Simulation summary

With HSE, we obtain for Hf3Pd2Al3 (space group P-62m) a theoretical band gap E_g of 0.00 eV. Calculations on In4Ga2B2As7N (space group Cm) (long dopant–dopant distance) with HSE yield a theoretical occupied-unoccupied gap of 0.000 eV. Calculations on Cr2Ag2SbS6 (space group C2/m) with r²SCAN yield a highest spin moment of any atom of 2.755 μ_B. Calculations on Pd6Se7Cl (space group Pm) (long dopant–dopant distance) with vdW-DF3-opt2 (remark: doubtful: it includes the strain energy of another functional's geometry) yield an energy of the pair relative to the two isolated defects of -0.051 eV. With GGA-PBEsol, we obtain for NbNi5 (space group P-1) a cell volume per atom of 11.4 Å^3/atom. Calculations on the (010) surface of RhNi3Si2 (space group Pmc21) (13.8 Å film) with GGA-PBEsol yield a density of states N(E) averaged over approximately E_F ± 0.2 eV of 0.321 states/eV per atom. With r²SCAN, we obtain for Ga_Sn (next to 3 S and 3 Te) in Pb4Sn2S3Te3 (space group P3m1) (1/6 substitution) (remark: doubtful: the moment doesn't fit the electron count, so bands are partly filled on this k-mesh) a net spin magnetisation per cell of 0.555 μ_B and a highest spin moment of any atom of 0.060 μ_B. Calculations on a SrIr2Si2(100) slab (space group I4/mmm) (16.4-Å-thick slab) with GGA-PBEsol yield a density of states N(E) averaged over approximately E_F ± 0.2 eV of 0.424 states/eV per atom. With r²SCAN, we obtain for neutral Al_Ni in ScNi2Al3 (space group P6_3/mmc) (48-atom host supercell) a density of states N(E) averaged over approximately E_F ± 0.4 eV of 0.396 states/eV per atom. With GFN1-xTB (tight binding), we obtain for In5AsP3Sb (space group P1) an isotropic shear modulus μ (Hill approximation) of 18.11 GPa, an aggregate Young's modulus Y (VRH) of 49.34 GPa, a frequency of the highest optical mode at Γ in the computed cell of 338.8 cm^-1, a mixing energy relative to In5As4Sb and In5P4Sb in the I-4 structure of -10.36 meV per atom, a ν (Hill average) of 0.362 and a calculated Vickers hardness (empirical relation) of 2.735 GPa. With r2SCAN+SOC, we obtain for a KAgF3(001) slab (space group Pnma) (12.0-Å-thick slab) a density of states N(E) averaged over approximately E_F ± 0.2 eV of 0.240 states/eV per atom. Calculations on Pt_Cu in Pd3CuGa2 (space group P4/mmm) (1/4 substitution) with HSE yield a density of states N(E) averaged over approximately E_F ± 0.4 eV of 0.264 states/eV per atom. Calculations on a PdAg(11-20) slab (space group P-6m2) (8.4-Å-thick slab) with r²SCAN (remark: doubtful) yield a density of states N(E) averaged over approximately E_F ± 0.2 eV of 0.710 states/eV per atom. With LAK, we obtain for neutral V_Sn in TiMoSn (space group I4/mmm) (30-site supercell, all Δμ = 0 relative to the elemental phases) (remark: doubtful: it includes the strain energy of another functional's geometry) a defect formation enthalpy ΔH_f of 1.10 eV. Calculations on Hf2MoZn2 (space group Cmmm) with r²SCAN yield a density of states N(E) averaged over approximately E_F ± 0.2 eV of 0.722 states/eV per atom. With r²SCAN, we obtain for a Co2ZnSi(110) slab (space group P4/mmm) (15.2-Å-thick slab) an average nearest-neighbor distance of 2.348 Å, a geometric slab thickness excluding atomic radii of 13.64 Å and a shortest interatomic distance of 2.251 Å. With r²SCAN, we obtain for the (100) surface of CsSnSe3 (space group P-1) (5.9 Å film) an ionization potential (IP) of 4.99 eV. With optB88-vdW, we obtain for Hg_Al in Ba2Al (space group I4/mmm) (1/9 substitution) (remark: doubtful: it includes the strain energy of another functional's geometry) an energy of substitution of -0.90 eV. With GGA-PBEsol, we obtain for a neutral La vacancy in LaGe5 (space group Immm) (24-atom cell, Ge-rich) a defect formation enthalpy ΔH_f of 2.16 eV. Calculations on NbSe2 (space group P6_3/mmc) with HSE yield a density of states N(E) averaged over approximately E_F ± 0.4 eV of 0.523 states/eV per atom. Calculations on neutral V_F in Rb2PdF2Cl2 (space group Pmm2) (28-atom host supercell) with DD-r2SCANH (remark: doubtful) yield a theoretical widest band gap in the vicinity of the Fermi level of 4.722 eV. With r2SCAN+rVV10, we obtain for a sheet of α-TiCl3 (space group R-3) (1 layer) an ionization potential (IP) of 5.67 eV. Calculations on Rb2MnF5 (space group P4/mmm) with HSE yield a theoretical widest band gap in the vicinity of the Fermi level of 4.156 eV, a theoretical occupied-unoccupied gap of 4.156 eV and a highest spin moment of any atom of 3.461 μ_B. Experimentally, Rb2MnF5 (P4/mmm) has an ordered moment of 3.3 μB (for Mn, give or take 0.1, by neutron diffraction, on a powder). With r²SCAN, we obtain for an Ag4ZnIn2(001) slab (space group C2/m) (14.6-Å-thick slab) a surface formation energy of 0.61 J/m².